formula; space group; method; volume per atom [Å^3/atom]; measured
monoclinic Ca1 Cd4 Sb4 Sr1; C2/m; r²SCAN; 30; -
HfTiSi2; P21/m; PET-OMat-S (machine-learned potential); 16; -
HfWO4; Cmmm; PET-OMAD-S (machine-learned potential); 12; -
cubic niobium stannide (Nb3Sn); Pm-3m; PET-OMat-S (machine-learned potential); 19; Nb3Sn (Pm-3n): volume 18.49 Å³/atom (diffraction)
rhombohedral Sb1 Se3 Sr1; R-3; PET-OMat-S+D3(BJ) (machine-learned potential); 31; -
trigonal Al2 As2 Ga1 Sb1; P3m1; GGA-PBE; 26; -
Ir3Pt; Pmmn; GGA-PBE; 15; -
hexagonal N4 Nb3 Ta1; P-6m2; SevenNet-l3i5 (machine-learned potential); 11; -
trigonal vanadium(IV) sulfide (VS2); P-3m1; DFT-LDA; 15; -
tetragonal Ba1 Cd1 F1 Sb1; P4/nmm; GGA-PBE; 27; volume 25.53 Å³/atom (200 K, diffraction)
monoclinic Al2 Ga3 In5 Sb10; Pm; r²SCAN; 32; -
Sn3PbS4; Pm-3m; GGA-PBEsol; 24; -